Calculated properties

| compound | space group | case | theory | remark | result | experiment |
|---|---|---|---|---|---|---|
| Cs2SbOF5 | I4mm, tetragonal | - | DFT-r2SCAN | - | volume 22 Å³ per atom | - |
| BaSrCaAs2 | Cmc21 | - | DFT-r2SCAN | - | static permittivity 16 | - |
| NaK2AgO2 | I4/mmm, tetragonal | - | PBEsol+D3 | - | hole mass (harmonic mean over directions) 2.124 m_e | - |
| NiAlPSe | R3m, rhombohedral | - | DFT-PBEsol | without LO-TO splitting | top optical phonon 443 cm⁻¹ | - |
| HfNiZn2 | F-43m | - | MACE-MPA-0 (machine-learned potential) | - | energy of formation -0.3 eV per atom | - |
| AuGeAs2 | C2/m, monoclinic | (100) in-plane biaxial strain of +3% | TM | - | density of states within about 0.2 eV of the Fermi level 0.307 states/eV per atom; mean Fermi velocity 8.989 10⁵ m/s; energy relative to the unstrained cell 17.16 meV/atom; mean in-plane stress, positive in tension 4.494 GPa | - |
| Pb5SnS5Te | P3m1, trigonal | - | M06-SX | - | calculated smallest direct gap 0.936 eV | - |
| MgCd3STe3 | Amm2, orthorhombic | - | DFT-r2SCAN | - | hole mass (harmonic mean over directions) 0.295 m_e | - |
| ZrTaSeTe3 | P3m1, trigonal | - | HISS+SOC | - | density of states within about 0.2 eV of the Fermi level 0.398 states/eV per atom | - |
| Sc4AuAg3 | P4/mmm | - | PET-OMat-S (machine-learned potential) | - | volume 20 Å³ per atom | - |
| GePb2SiC3Sn | P1 | - | DFT-r2SCAN | - | volume 18 Å³ per atom | - |
| Mg3ZnSeTe3 | Cm, monoclinic | (100) in-plane biaxial strain of +0.75% | DFT-PBEsol | - | volume 30 Å³ per atom | - |
| Ca3Ni2O5 | Immm, orthorhombic | - | PBEsol+DMFT | - | largest lasting moment of a d shell in the paramagnet 1.740 μB; largest instantaneous moment of a d shell 1.822 μB | - |
| Rb2PbCd2Se4 | C2/m | +2% uniaxial strain along [010] | WC | - | volume 30 Å³ per atom | - |
| ordered Sn0.2Si0.8C | I-4, tetragonal | - | mBJ | doubtful | mean electron mass 0.34 electron masses | - |
| wurtzite CdO | P63mc | +3% biaxial strain in the (10-10) plane | DFT (LDA) | without LO-TO splitting | top optical phonon 459 cm⁻¹ | unstrained CdO (rocksalt, Fm-3m): highest zone-centre phonon 262 cm⁻¹ (infrared measurements) |